Calculated properties

At the r²SCAN level, chalcopyrite silver aluminum telluride (+1.6% biaxial strain in the (110) plane) shows a strain energy per atom of 3.761 meV/atom and a mean biaxial stress (tension positive) of 1.219 GPa.
At the GGA-PBEsol level, RbAgC2 (P4/mmm) shows a formation energy from the elements of 0.4 eV/atom.
According to r²SCAN, ZrNi4Ag (F-43m) (+2.4% biaxial strain in the (001) plane) has a ρ × λ parallel to the c axis of 11.99 10⁻¹⁶ Ω m², a strain energy per atom of 13.33 meV/atom and a mean biaxial stress (tension positive) of 6.587 GPa.
In experiments on unstrained CoPt (P4/mmm), the net moment is 1.2 μB/atom. According to LDA+SOC, L10 CoPt (P4/mmm) (-2% uniaxial strain along [001]) has a net magnetic moment μ of 1.0 μ_B/atom.
At the HSE level, RbCa2Cl5 (Immm) (+2.4% shear strain between [010] and [100]) shows a calculated band gap E_g of 6.1 eV.
According to MVS, Ag3C3N3TeS2 (Cm) has a hole eff. mass (directional harmonic avg.) of 0.737 mₑ.
At the r²SCAN level, ZrTi3Ge2 (I4mm) (remark: without LO-TO splitting) shows a top zone-centre optical mode of 322 cm⁻¹.
At the PBE0 level, SrLaAuSTe2 (Cmcm) shows a calculated minimum direct band gap of 2.076 eV.
According to MACE-MPA-0 (machine-learned potential), NbMo2Pt (P42/mmc) has a formation energy from the elements of -0.2 eV/atom.
At the GGA-PBEsol level, MgIn2SeS3 (P1) (+2.4% uniaxial strain along [100]) (remark: without LO-TO splitting) shows a top zone-centre optical mode of 338 cm⁻¹.
According to PET-OMat-S (machine-learned potential), KAlSbH (R3m) (-2% biaxial strain in the (0001) plane) has a cell volume per atom of 26 A^3/atom.
At the TPSS level, ZrIr2Pt (Cmmm) shows a density of states within about 0.4 eV of the Fermi energy of 0.523 states/eV per atom.
At the MACE-MPA-0 (machine-learned potential) level, SrPt2GeAl (I-4m2) shows a C44 of 37.81 GPa, a Voigt-Reuss-Hill Poisson ratio ν_VRH of 0.354, a longitudinal wave velocity of the polycrystalline aggregate of 3.612 km s⁻¹, a transverse wave speed c_T in a polycrystalline solid of 1.717 km s⁻¹ and an elastic-constant Debye temperature T_D of 210.7 K.
According to DFT-LDA, HgHCl (P1) has an electron effective mass of 0.53 mₑ.
According to DFT-LDA, MgTl2Se4 (P-42m) has a calculated band gap E_g of 0.2 eV.
According to r²SCAN, Ti3LiAl2 (Cmmm) (on the lattice of Ti3ZnAl2) has an average nearest-neighbor distance ⟨d_NN⟩ of 2.781 angstrom and an average nearest-neighbor distance at the 12-coordinate Li site of 2.816 angstrom.